Simulation summary

Q: What does PBEsol give for Ba₂ZrSnO₆ in P4/mmm (at p = 5 GPa)?
A: The theoretical min. direct gap is 2.833 eV.
Experiment gives BaZr0.5Sn0.5O3 (alloy, Pm-3m) at ambient pressure a band gap of 4.2 eV (UV-vis diffuse reflectance at room temperature).

Q: What does GLLB-SC give for TiWO₅ in Pm (at p = 2.5 GPa)?
A: The theoretical min. direct gap is 2.965 eV.

Task: estimate the GW (G₀W₀@PBE) result for calcite-type GaBO3 in R-3c.
Answer: theoretical min. direct gap 6.667 eV

Q: What does MS2 give for AgBi₂S₃Br in P2₁/m (-2.4% uniaxial deformation along [100])?
A: The theoretical min. direct gap is 1.456 eV.

Task: estimate the PW91 result for gamma-Ge₃N₄.
Answer: theoretical min. direct gap 1.716 eV

Task: estimate the PBEsol result for TaVO5 in P21/m.
Answer: theoretical min. direct gap 1.717 eV

Task: estimate the GFN1-xTB (tight binding) result for PtS2 in P-3m1 (+1% uniaxial strain along [1-100]) (remark: doubtful: the gap is so narrow that the bands may be crossed or inverted).
Answer: theoretical min. direct gap 0.514 eV

Task: estimate the GW (G₀W₀@PBE) result for LiH in Fm3̄m (biaxially strained by -3.6% in the (111) plane).
Answer: theoretical min. direct gap 4.756 eV

Task: estimate the HSE06@PBE result for brownmillerite Ba₂In₂O₅.
Answer: theoretical min. direct gap 2.289 eV
In experiments on it, the optical gap is 2.94 eV (at an unstated temperature, by diffuse reflectance spectroscopy, on a polycrystal).

Q: What does PBE give for Pb₂CdCl₆ in I4/mmm?
A: The theoretical min. direct gap is 2.438 eV.

Q: What does HSE06@PBE give for a sheet of ZrSSe?
A: The theoretical min. direct gap is 2.387 eV.

Q: What does LDA give for demicheleite-(I) (BiSI)?
A: The theoretical min. direct gap is 1.652 eV.
In the lab, it shows a smallest direct gap of 1.63 eV (room-temperature photoluminescence peak).